Calculated properties

BiCuNF in P3m1, #156 / BLYP (remark: without LO-TO splitting) / highest zone-center phonon: 565 cm-1
ordered GaTe<sub>0.5</sub>Se<sub>0.5</sub>, sheet, +1% uniaxial strain along the shortest lattice vector / PET-OMat-S (machine-learned potential) (remark: without LO-TO splitting) / highest zone-center phonon: 276 cm-1
GeSb<sub>2</sub>S<sub>2</sub>Te<sub>2</sub> in R3m, #160, (0001)-plane biaxial strain: +2% / DFT (LDA) (remark: without LO-TO splitting) / highest zone-center phonon: 229 cm-1
ordered In<sub>0.5</sub>Al<sub>0.5</sub>Sb in P3m1, #156, (0001)-plane biaxial strain: +0.5% / DFT (PBEsol) (remark: without LO-TO splitting) / highest zone-center phonon: 303 cm-1
RhCuO<sub>2</sub> in I4<sub>1</sub>/amd, #141 / DFT (PBE) (remark: without LO-TO splitting) / highest zone-center phonon: 468 cm-1
ordered AlP<sub>0.5</sub>As<sub>0.5</sub> in P3m1, #156, (0001)-plane biaxial strain: +3% / DFT (PBE) (remark: without LO-TO splitting) / highest zone-center phonon: 394 cm-1
PtRu in P4/mmm, #123 / DFT (PBE) (remark: without LO-TO splitting) / highest zone-center phonon: 202 cm-1
GaIn<sub>2</sub>Sb<sub>2</sub>As in P3m1, #156 / PET-OMat-S (machine-learned potential) (remark: without LO-TO splitting) / highest zone-center phonon: 228 cm-1
InScYN<sub>3</sub> in P3m1, #156, ε<sub>biax</sub> = +3% in the (0001) plane, all other strains zero / DFT (PBE) (remark: without LO-TO splitting) / highest zone-center phonon: 530 cm-1
zinc-blende copper(I) chloride in F-43m, #216, uniaxially strained by +1% along [001] / PBE+D4 (remark: without LO-TO splitting) / highest zone-center phonon: 163 cm-1 [experiment: unstrained CuCl (F-43m): highest zone-centre phonon 173 cm⁻¹ (single crystal, 80 K, Raman)]
AlB5P6 in P-6m2 / PBE+D3(BJ) (remark: without LO-TO splitting) / highest zone-center phonon: 946 cm-1
AlGaInP<sub>3</sub> in P3m1, #156, +3% [0001]/[11-20] shear strain / DFT (PBE) (remark: without LO-TO splitting) / highest zone-center phonon: 421 cm-1
CeOTe in F-43m / MACE-MPA-0 (machine-learned potential) (remark: without LO-TO splitting) / highest zone-center phonon: 177 cm-1
TiZr<sub>2</sub>Ba<sub>3</sub>O<sub>9</sub> in P4/mmm, #123 / MACE-MPA-0 (machine-learned potential) (remark: without LO-TO splitting) / highest zone-center phonon: 744 cm-1
SnGeO2 in P4/nmm, +1.5% biaxial strain in the (001) plane / vdW-DF-cx (remark: without LO-TO splitting) / highest zone-center phonon: 507 cm-1
ZrHfS<sub>2</sub>Se<sub>2</sub> in Pm, #6, uniaxially strained by +2.4% along [010] / DFT (LDA) (remark: without LO-TO splitting) / highest zone-center phonon: 307 cm-1
cubic Laves phase Pd<sub>2</sub>Ca, at a pressure of 12 GPa / DFT (PBE) (remark: without LO-TO splitting) / highest zone-center phonon: 308 cm-1
GaBCO, sheet, on the lattice of AlBCO / DFT (PBEsol) (remark: without LO-TO splitting) / highest zone-center phonon: 1054 cm-1
Ta<sub>2</sub>NbO<sub>6</sub> in P-3m1, #164 / DFT (PBE) (remark: without LO-TO splitting) / highest zone-center phonon: 596 cm-1
rock-salt scandium nitride in Fm-3m, #225 / DFT (PBEsol) (remark: without LO-TO splitting) / highest zone-center phonon: 305 cm-1 [experiment: ScN (Fm-3m): highest zone-centre phonon 340.7 cm⁻¹ (film, spectroscopic ellipsometry)]
AlGa<sub>2</sub>P<sub>3</sub> in P3m1, #156, (0001)-plane biaxial strain: +1% / DFT (PBEsol) (remark: without LO-TO splitting) / highest zone-center phonon: 436 cm-1
Pb<sub>2</sub>Fe<sub>3</sub> in R-3m, #166 / EAM (force field) (remark: without LO-TO splitting) / highest zone-center phonon: 241 cm-1
SnSiGeO<sub>6</sub> in P2, #3 / rigid-ion Morse (force field) (remark: without LO-TO splitting) / highest zone-center phonon: 1049 cm-1
zinc-blende ZnO, (111)-plane biaxial strain: +1% / PBEsol+D3(BJ) (remark: without LO-TO splitting) / highest zone-center phonon: 422 cm-1 [experiment: unstrained ZnO (P63mc): highest zone-centre phonon 551.7 cm⁻¹ (single crystal, 10 K, inelastic neutron scattering)]
wurtzite cadmium telluride in P6<sub>3</sub>mc, #186, ε<sub>biax</sub> = +1.6% in the (0001) plane, all other strains zero / Stillinger-Weber (force field) (remark: without LO-TO splitting) / highest zone-center phonon: 165 cm-1 [experiment: unstrained CdTe (F-43m): highest zone-centre phonon 141 cm⁻¹ (Raman scattering)]
In4AsSb3 in P-4m2, at 3 GPa / DFT (PBE) (remark: without LO-TO splitting) / highest zone-center phonon: 200 cm-1
LiLaRu2O6 in Imm2 / MACE-MPA-0 (machine-learned potential) (remark: without LO-TO splitting) / highest zone-center phonon: 593 cm-1
Rh<sub>3</sub>YC in Pm-3m, #221, uniaxially strained by -1.5% along [111] / PET-OMAD-S (machine-learned potential) (remark: without LO-TO splitting) / highest zone-center phonon: 379 cm-1
HgCd<sub>2</sub>S<sub>2</sub>Se in P3m1, #156 / PET-MAD-S 1.6 (machine-learned potential) (remark: without LO-TO splitting) / highest zone-center phonon: 286 cm-1
strontium aluminum niobate in P4/mmm, #123 / DFT (PBEsol) (remark: without LO-TO splitting) / highest zone-center phonon: 757 cm-1
calcium barium hafnium oxide CaBaHf2O6 in P4/mmm / SevenNet-l3i5+D3(BJ) (machine-learned potential) (remark: without LO-TO splitting) / highest zone-center phonon: 801 cm-1
GeZrO4 in P-4m2 / DFT (r2SCAN) (remark: without LO-TO splitting) / highest zone-center phonon: 713 cm-1 [experiment: GeZrO4 (I41/a): highest zone-centre phonon 802 cm⁻¹ (powder, Raman spectroscopy)]